Computed values

Crystal  Space group  Case  lab value  Functional  Remark  Volume [Å³ per atom]
monoclinic ordered Ga0.125Al0.875N  Cm, monoclinic  at 7.5 GPa  -  GGA-PBEsol  -  10.2
monoclinic MgSn3O4  Cm, monoclinic  +2.4% uniaxial deformation along [001]  -  r2SCAN+rVV10  -  16.1
trigonal TiNb2N3  P-3m1, trigonal  -  -  PET-MAD-S 1.6 (machine-learned potential)  -  10.3
double perovskite Ba2CoMoO6  -  at 4.5 GPa  Ba2CoMoO6 (Fm-3m) at ambient pressure: volume = 13.22 Å³/atom (diffraction)  GGA-PBE  -  13.0
monoclinic Pt2Pd4Ge2Si  Pm, monoclinic  -  -  PET-OMat-S (machine-learned potential)  -  15.3
CsLiAu2Cl6  I-4m2  at 3 GPa  -  r²SCAN  -  26.0
wurtzite GaN  P6_3mc, hexagonal  at 12 GPa  GaN (P63mc) at ambient pressure: volume = 11.52 Å³/atom (diffraction)  PET-OMAD-S (machine-learned potential)  -  10.7
rhombohedral MgSe  R3m, rhombohedral  -  -  LDA  -  25.3
scheelite SrWO4  I41/a  -  -  MACE-MPA-0 (machine-learned potential)  -  15.4
pyrite-type OsS2  Pa-3  -  volume = 14.79 Å³/atom (diffraction)  r²SCAN  -  15.0
WMo2  C2/m  -2% biaxial strain in the (001) plane  -  PET-OMAD-S (machine-learned potential)  -  15.2
monoclinic TiSi2O6  C2, monoclinic  -2.4% uniaxial deformation along [010]  -  GGA-PBE  -  15.0
cubic GeTi2SnO6  Fm-3m, cubic  -  -  SevenNet-l3i5 (machine-learned potential)  -  12.0
cubic perovskite RbPbI3  -  -  -  RPBE  -  55.6
monoclinic Ta3NbAs3P  C2, monoclinic  -  -  SCAN  -  16.7
tetragonal ordered Hf0.25Zr0.75O2  P-42m, tetragonal  biaxial ε∥ = +1%, (001) plane  -  LDA  -  10.8
tetragonal CdIn2Se4  I-42m, tetragonal  at 4.5 GPa  -  PET-OMat-S (machine-learned potential)  -  26.7
rhombohedral Mg2Cd2Zn3O7  R3m, rhombohedral  biaxial ε∥ = -1.2%, (0001) plane  -  GGA-PBE  -  13.4
monoclinic RuCoNi  C2/m, monoclinic  -  -  r²SCAN  -  11.8
hexagonal TiTaSi2  P-6m2, hexagonal  +2.4% uniaxial deformation along [001]  -  GGA-PBE  -  15.6
monoclinic Ti4CN3  C2/m, monoclinic  biaxial ε∥ = +0.75%, (001) plane  -  MACE-MPA-0 (machine-learned potential)  -  9.7
CuO4I  I-42m  -  -  PBE+D3(BJ)  -  14.2
CuFeCr4S8  F-43m  -  volume = 17.36 Å³/atom (diffraction)  MACE-MPA-0 (machine-learned potential)  not the ground state  17.4
rhombohedral ordered PbS0.5Se0.5  R-3m, rhombohedral  at 0.5 GPa  -  GGA-PBEsol  -  26.7
Co2Si-type Ni2Ge  -  -  -  PET-OMat-S (machine-learned potential)  -  11.9
trigonal NaAgCl2  P-3m1, trigonal  biaxial ε∥ = -0.75%, (0001) plane  -  PET-MAD-S 1.6 (machine-learned potential)  -  21.6
orthorhombic ordered SnS0.2Se0.8  Immm, orthorhombic  -  -  PET-MAD-S 1.6 (machine-learned potential)  -  26.9
rhombohedral MgZnSnGeO6  R3, rhombohedral  at 6 GPa  -  rigid-ion Morse (force field)  -  10.2
alpha-Na2MgPb  -  -  volume = 28.75 Å³/atom (293 K, diffraction)  MACE-MPA-0 (machine-learned potential)  -  29.1
hexagonal HfMoN2  P-6m2, hexagonal  biaxial ε∥ = +2%, (0001) plane  -  PET-MAD-S 1.6 (machine-learned potential)  -  10.9
PdPt5  P-6m2  -  -  SevenNet-l3i5 (machine-learned potential)  -  15.7
tetragonal Ti2CO2  I-4m2, tetragonal  at 2 GPa  -  LDA  doubtful: it relaxed to a cell whose proportions differ from the given one's by over 8%  11.5